Calculated properties

- KSbS3 (P21, no. 4): r2SCAN calculated energy band gap 1.91 eV
- TiAg2Al5 (Pmma), (100) surface, slab: large: r2SCAN ΔE_F* (r2SCAN) -1.73 eV
- MgYLiN2 (P3m1, no. 156), (11-20) face: r2SCAN surface energy γ 1.78 J m-2
- Zn9CuNi12RbSb2 (P4/nmm, no. 129): r2SCAN E_form -0.21 eV per atom
- V7NbTi6S26 (P-3, no. 147): r2SCAN (remark: the magnetic order is undecided) magnetization M 0.28 μB/atom
- BiSc3B4O12 (R3, no. 146): r2SCAN E_form -2.95 eV per atom
- LiSbO2 (C2/c, no. 15): r2SCAN ρ_calc 4.20 g/cm³, energy relative to competing phases 37 meV atom⁻¹, atomization energy per atom 4.14 eV per atom
- V4Li2O11 (C2/m, no. 12): r2SCAN+U+rVV10 ρ_calc 2.49 g/cm³, energy relative to competing phases 51 meV atom⁻¹
- TaMgLaSrO6 (P21, no. 4): a hybrid's calculation of manganese's light (HSE06 ΔSCF on r2SCAN+U's structure, scaled to measurement) Mn²⁺ photoluminescence (PL) energy 1.52 eV
- AgHoO2 (R-3m, no. 166): HSE06 (remark: 4f levels left out) calculated minimum direct band gap 4.34 eV
- PtBaO2 (Pnma, no. 62): r2SCAN elastic shear modulus 27 GPa, Young's modulus 71 GPa
- PbNb4Ta (Pmmn, no. 59): r2SCAN ρ_calc 10.12 g/cm³, atomization energy per atom 5.93 eV per atom, DOS at the Fermi level 1.036 per eV per atom